Calculated properties

orthorhombic LiMnRhO4 (space group Imma), Mn_Rh^0, 28 atoms per supercell by DFT-PBEsol => total spin magnetic moment of the cell 14 μB, largest local magnetic moment (spin contribution) 2.627 μB
beta-zirconium monosilicide (space group Cmcm) by PET-OMAD-S (machine-learned potential) => E_f -1.03 eV per atom [experiment: ZrSi (FeB type, Pnma): formation enthalpy = -37 kcal/mol (298 K)]
cubic ferrous aluminate (space group Fd-3m), V_O^0, 28 atoms per supercell by DFT-PBEsol => total spin magnetic moment of the cell 0.392 μB, largest local magnetic moment (spin contribution) 3.168 μB
monoclinic HfCoNiSi2 (space group C2/m), Ga_Si (next to 3 Co, 1 Ni and 1 Si), 1 in every 12 substituted by DFT-PBEsol => DOS within ~0.4 eV of E_F 0.628 states/eV per atom
orthorhombic TiCu (space group Amm2), Zr_Ti (site 3 of 3), x_Zr = 5.56% by DFT-PBE => DOS within ~0.4 eV of E_F 1.011 states/eV per atom
GeSi13 (space group R3m), neutral Si vacancy (site 10 of 13), 42-atom cell, Si-rich by DFT-PBE => ΔE_f 3.47 eV
KNaTaNbO6 (space group Pmmm) by DFT-r2SCAN => calculated band gap 2.29 eV
α-dititanium trioxide(0001) surface, 4.6 Å thick by DFT-PBEsol => average nearest-neighbor distance 1.866 Å, height difference between the highest and lowest nuclei in the film 2.735 Å, shortest interatomic contact 1.830 Å
BaLa2ZrO6 (space group P21/c), (001) surface, 12.0 Å film by DFT-PBE => ionization potential (IP) 3.91 eV
SrLa3Si8 (space group C222) by DFT-PBEsol (remark: doubtful: it includes the strain energy of another functional's geometry) => E_f -0.67 eV per atom
4H-SiC (space group P63mc), Sb substituting for Si (site 1 of 2), 1 in 16 by revPBE+D3(BJ) (remark: doubtful: it includes the strain energy of another functional's geometry) => substitution energy E_sub 4.85 eV
VSe2 (space group P-3m1), sheet, 5 layers by r2SCAN+D3(BJ) => cleavage energy 0.48 J/m²
orthorhombic SiSn(0 0 1) surface (space group Pmma), H-passivated thin film, t = 18.3 Å by SevenNet-l3i5+D3(BJ) (machine-learned potential) => γ (relative to bulk and molecular H2) 1.463 J/m²
hexagonal RhCo(10-10) surface (space group P6_3/mmc), 9.1 Å thick by DFT-PBEsol => vacuum work function 4.95 eV
α-trisilicon tetranitride, V_N^0 (site 2 of 4), 28 atoms per supercell by DFT-PBE => calculated widest gap in the density of states around E_F 2.318 eV, calculated energy separation between the highest filled and lowest empty states 0.000 eV [experiment: undoped Si3N4 (P31c): optical gap = 5.6 eV (powder, diffuse reflectance edge)]
FeB-type titanium monosilicide, Ge_Si, x_Ge = 25% by DFT-PBE => unit-cell parameter a 6.587 Å, lattice parameter b 3.677 Å, cell length c 5.040 Å, ⟨d_NN⟩ (dopant site, 9-fold coordination) 2.629 Å, ΔV_atom/V_atom 2.106 %